Crystal, Space group, Functional, Volume [Å³/atom], lab value
ordered Sn₀.₂₅Si₀.₂₅Ge₀.₅, Cm, RPBE, 26.9, -
ordered InSe₀.₇₅S₀.₂₅, Cm, PET-OMAD-S+D3(BJ) (machine-learned potential), 26.7, -
rock-salt KCl, Fm-3m, SevenNet-l3i5 (machine-learned potential), 32.6, volume = 30.94 Å³/atom (diffraction)
FeCo₃ intermetallic, Pm3̄m, PET-OMat-S (machine-learned potential), 11.1, -
thortveitite-type V₂Zn₂O₇, -, SevenNet-0 (machine-learned potential), 12.7, volume = 12.71 Å³/atom (diffraction)
Pb4SnSe4Te, R3m, PET-OMat-S (machine-learned potential), 30.6, -
hafnium zirconium titanium oxide HfZrTi₂O₈, C2, MACE-MPA-0 (machine-learned potential), 13.3, -
In3GaPAs3, Pmm2, DFT (LDA), 25.3, -
Cs2PbCdBrCl5, Pmmm, DFT (r2SCAN), 33.6, -
GaAl2P3, P3m1, PET-OMat-S (machine-learned potential), 20.9, -
Cd₃ZnTeSe₂S, Cm, PET-OMAD-S (machine-learned potential), 27.1, -
rock-salt HfC, -, DFT-PBE, 12.6, -
ordered Cs₀.₇₅K₀.₂₅, Fm3̄m, SCAN, 106.9, -
Ni₃Cd₂Sn₂ intermetallic, C2/m, MACE-MPA-0 (machine-learned potential), 18.2, -
tin oxide SnO, Pmn2₁, PBE+D3(BJ), 18.6, SnO (P4/nmm): volume = 17.46 Å³/atom (diffraction)
CoCuAl intermetallic, P3m1, DFT-PBE, 12.5, -